Calculated properties

As measured, unstrained YAg (B2 (CsCl type), Pm-3m) has a band gap of 0 eV (a metal, no gap). With r²SCAN+rVV10, we obtain for cubic YAg (Pm-3m, cubic) (cell parameters taken from YIn) a calculated band gap of 0.00 eV. Calculations on SrZn5 (P6/mmm) (on the lattice of LaZn5) with DFT-PBEsol yield a density of states within about 0.2 eV of the Fermi level of 0.358 states/eV per atom, a Drude plasma energy (mean over directions) of 5.985 eV, a Drude plasma energy (in the basal plane) of 5.702 eV, a Drude plasma energy (along c) of 6.514 eV, a resistivity times mean free path, ρλ (mean over directions) of 12.37 10⁻¹⁶ Ω m² and a resistivity times mean free path, ρλ (in the basal plane) of 13.13 10⁻¹⁶ Ω m². Calculations on cubic RhAl3 (Pm-3m, cubic) with PET-OMAD-S (machine-learned potential) yield a bulk modulus of 136 GPa. With PET-OMat-S (machine-learned potential), we obtain for B2NAs (P-4m2) (+1% biaxial strain in the (001) plane) an energy relative to the unstrained cell of 2.756 meV/atom and a mean in-plane stress, positive in tension of 4.535 GPa. When KH (Fm-3m) is measured, the volume is 23.15 Å³/atom (diffraction). Calculations on cubic KH (Fm-3m, cubic) with DFT (r2SCAN) yield a volume of 22.2 Å³/atom. Calculations on trigonal GeSSe (P3m1, trigonal) (-0.5% uniaxial deformation along [0001]) with PBE+D3(BJ) yield a shear modulus (Hill average) of 22.04 GPa, a Young's modulus (Hill average) of 55.93 GPa, an elastic constant C11 of 125.2 GPa, an elastic constant C12 of 43.07 GPa, an elastic constant C13 of 18.79 GPa and an elastic constant C33 of 34.03 GPa. With DFT-PBEsol, we obtain for tetragonal TiW2 (I4/mmm, tetragonal) a bulk modulus of 229 GPa. With PET-MAD-S 1.6 (machine-learned potential), we obtain for cubic HfIr3 (Pm-3m, cubic) (remark: without LO-TO splitting) a highest zone-center phonon frequency of 177 cm-1. In experiments on MgGeO3 (R-3), the bulk modulus is 195 GPa (ilmenite, powder, isothermal, diamond anvil cell XRD). Calculations on ilmenite-type MgGeO3 with DFT-PBEsol yield a bulk modulus of 178 GPa. With DFT-PBEsol, we obtain for Sr2ZnN2 (I4/mmm) (remark: without LO-TO splitting) a highest zone-center phonon frequency of 661 cm-1. Calculations on cubic TaWNb2 (Fm-3m, cubic) (cell parameters taken from TaWMo2) with DFT-PBEsol yield an electron-phonon coupling constant λ of 0.564 and an electrons' mean free path at 300 K of 7.384 nm. With DFT-PBEsol, we obtain for K3NaBr4 (Pm-3m) a calculated band gap of 4.02 eV. With PET-OMAD-S (machine-learned potential), we obtain for beta-cristobalite SiO2 (I-42d, tetragonal) (-4.5% biaxial strain parallel to (110)) an energy relative to the unstrained cell of 15.36 meV/atom and a mean in-plane stress, positive in tension of -3.761 GPa. Calculations on orthorhombic GaAlPSb (Pmm2, orthorhombic) (-2.4% uniaxial deformation along [010]) with DFT-PBEsol yield a shear modulus (Hill average) of 37.29 GPa, a Young's modulus (Hill average) of 94.96 GPa, an energy relative to the unstrained cell of 4.838 meV/atom, a uniaxial stress, positive in tension of -2.642 GPa, a Poisson's ratio (Hill average) of 0.273 and a longitudinal speed of sound in a polycrystal of 5.261 km/s. Experiment gives Mo (Im-3m) a product of resistivity and mean free path of 6.2 10⁻¹⁶ Ω m² (film, 295 K, by Fuchs' model, Fuchs-Sondheimer fit of resistivity against thickness). Experiment gives unstrained Mo (Im-3m) a plasma energy of 7.46 eV (Drude fit by eye to infrared optical constants). With DFT-PBEsol, we obtain for Mo (sheared by +3% between the [001] and [110] axes) a density of states within about 0.2 eV of the Fermi level of 0.621 states/eV per atom, a mean Fermi velocity of 7.978 10⁵ m/s, a Drude plasma energy (mean over directions) of 8.806 eV, a resistivity times mean free path, ρλ (mean over directions) of 5.895 10⁻¹⁶ Ω m² and a shear stress of 3.454 GPa. Calculations on CuAl5 (P4/mmm) with WC yield a density of states within about 0.2 eV of the Fermi level of 0.397 states/eV per atom.